Q: What does the RPA on formation and cohesion (on PBEsol's orbitals) give for TiNi2Zn [Fm-3m, no. 225] (remark: from hcp Ti)?
A: The formation energy E_f at the RPA level is -0.41 eV/atom.

Q: What does the RPA on formation and cohesion (on PBEsol's orbitals) give for V2CrSi [Ama2, no. 40]?
A: The formation energy E_f at the RPA level is -0.43 eV/atom and the RPA cohesive energy is 4.95 eV/atom.

Q: What does the RPA on formation and cohesion (on PBEsol's orbitals) give for Li2NiGe [R-3m, no. 166]?
A: The formation energy E_f at the RPA level is -0.37 eV/atom.

Task: estimate the the RPA on formation and cohesion (on PBEsol's orbitals) result for Zr2AgIn [P4/mmm, no. 123] (remark: from hcp Zr and fcc In).
Answer: formation energy E_f at the RPA level -0.24 eV/atom

Task: estimate the the RPA on formation and cohesion (on PBEsol's orbitals) result for Pd2PtSn [P4/mmm] (remark: from white Sn).
Answer: formation energy E_f at the RPA level -0.55 eV/atom

Experimentally, AuAl (phase not stated) has a formation enthalpy of -18.5 kcal/mol, or -0.401 eV/atom (298 K).
Task: estimate the the RPA on formation and cohesion (on PBEsol's orbitals) result for AuAl [Pnma, no. 62].
Answer: formation energy E_f at the RPA level -0.41 eV/atom and RPA cohesive energy 3.62 eV/atom

Task: estimate the the RPA on formation and cohesion (on PBEsol's orbitals) result for LiScZr2O6 [Pmn21, no. 31] (remark: from hcp Zr).
Answer: formation energy E_f at the RPA level -3.44 eV/atom

Task: estimate the the RPA on formation and cohesion (on PBEsol's orbitals) result for YPtGe [I41md, no. 109].
Answer: formation energy E_f at the RPA level -1.09 eV/atom

Experimentally, PdIn (Pm-3m) has a formation enthalpy of -122.8 kJ/mol (powder, 320 K, liquid-tin solution calorimetry).
Q: What does the RPA on formation and cohesion (on PBEsol's orbitals) give for B2 PdIn (remark: from fcc In)?
A: The formation energy E_f at the RPA level is -0.59 eV/atom.

Measurements on SrSi (Cmcm) find a formation enthalpy of -103.4 kJ/mol, or -0.5358 eV/atom (powder, 298 K, Knudsen effusion mass spectrometry and weight loss).
Q: What does the RPA on formation and cohesion (on PBEsol's orbitals) give for SrSi [Pnma]?
A: The formation energy E_f at the RPA level is -0.49 eV/atom and the RPA cohesive energy is 3.41 eV/atom.

Q: What does the RPA on formation and cohesion (on PBEsol's orbitals) give for half-Heusler MgNiSb [F-43m, no. 216]?
A: The formation energy E_f at the RPA level is -0.45 eV/atom.

Task: estimate the the RPA on formation and cohesion (on PBEsol's orbitals) result for La2PtSi3 [C2221].
Answer: formation energy E_f at the RPA level -0.99 eV/atom

Q: What does the RPA on formation and cohesion (on PBEsol's orbitals) give for Li2CdSn [Fm-3m] (remark: from white Sn)?
A: The formation energy E_f at the RPA level is -0.33 eV/atom.

Q: What does the RPA on formation and cohesion (on PBEsol's orbitals) give for La2MgTiO6 [P21/c] (remark: from hcp Ti)?
A: The formation energy E_f at the RPA level is -3.47 eV/atom.

Task: estimate the the RPA on formation and cohesion (on PBEsol's orbitals) result for Ti2TcAl [P4/mmm, no. 123] (remark: from hcp Ti).
Answer: formation energy E_f at the RPA level -0.51 eV/atom

Task: estimate the the RPA on formation and cohesion (on PBEsol's orbitals) result for ScRhAs [Pnma, no. 62] (remark: from grey As).
Answer: formation energy E_f at the RPA level -1.16 eV/atom